Computed values

| compound | space group | method | remark | result | experiment |
|---|---|---|---|---|---|
| simple cubic Sn | - | r2SCAN | metallic, and in good metals electrons carry most of the heat | B/G 3.30; speed of sound (longitudinal) 3.29 km/s; shear-wave speed cs 1.53 km/s; Debye-averaged speed of sound 1.72 km/s; Debye temperature θD 168 K; minimum lattice thermal conductivity κ_min 0.38 W/m-K | Sn (I41/amd): longitudinal speed of sound 3.32 km/s (polycrystal, 295 K); Sn (white, I41/amd): Debye temperature 195 K (calorimetric, low-temperature limit); Sn (β-Sn (white), I41/amd): transverse speed of sound 1650 m/s (293 K) |
| Nb1 V4 W1 | F-43m, No. 216 | r2SCAN | - | Nb 4d partial density of states at the Fermi level per eV per Nb atom 0.059; V 3d partial density of states at the Fermi level per eV per V atom 0.29; W 5d partial density of states at the Fermi level per eV per W atom 0.047 | - |